Simulation summary

At the CAM-B3LYP level, MgNiO2 (Pmmm) shows a net moment of 0.00 μB per atom. At the rVV10 level, VHf₃S₄Te₄ (P3m1, trigonal) ([11-20], [0001] shear strain component = +1.2%) shows a net moment of 0.10 μB per atom. At the DD-r²SCANH level, MnS₆F₂ (C2/m, monoclinic) (ferromagnetic (010) planes stacked antiferromagnetically) shows a net moment of 0.00 μB per atom. According to r2SCAN meta-GGA, Ru₃Ga (Fm-3m, cubic) has a net moment of 0.65 μB per atom. At the GAM level, NbMo₄Co (F-43m, cubic) (remark: not the ground state) shows a net moment of 0.55 μB per atom. According to SOGGA, MnGaGe (P4/nmm) (+2% biaxial strain in the (001) plane, other dimensions held) has a net moment of 0.58 μB per atom. In experiments on unstrained MnGaGe (P4/nmm), the saturation moment per atom is 0.5533 μB (4.2 K, saturation magnetization). According to rev-vdW-DF2, OsCl4 (Cmmm) (+2% biaxial strain in the (001) plane) has a net moment of 0.00 μB per atom. According to DFT (PBEsol), Co₄AuSn₅ (P4/mmm, tetragonal) has a net moment of 0.21 μB per atom. According to r2SCAN meta-GGA, CrCoPt2 (P4/mmm) (+4.5% biaxial strain in the (001) plane, other dimensions held) has a net moment of 1.45 μB per atom. According to HSE06 hybrid DFT, dicobalt boride (I4/mcm, tetragonal) (under 5 GPa) has a net moment of 0.97 μB per atom. In experiments on Co2B (I4/mcm) at ambient pressure, the saturation moment per atom is 0.5222 μB (single crystal, easy-axis spontaneous magnetization from Arrott-Belov plots). According to DSH, PbMn2F6 (P-31m) has a net moment of 1.11 μB per atom. According to mBEEF, Ta₂IrCo₃Ni₂ (Cmmm, orthorhombic) has a net moment of 0.23 μB per atom. At the PBEsol+SOC level, Fe3Cu2Co2 (C2/m) shows a net moment of 1.49 μB per atom. At the DFT (PBEsol) level, CrO (P42/mmc) (-0.8% biaxial strain in the (001) plane) shows a net moment of 0.00 μB per atom. According to MN15-L, NaLi₂CrO₄ (I-42m, tetragonal) has a net moment of 0.12 μB per atom. At the DFT (PBEsol) level, Fe₅Al₃ (Cmmm, orthorhombic) (-0.75% uniaxial strain parallel to [001]) shows a net moment of 0.42 μB per atom.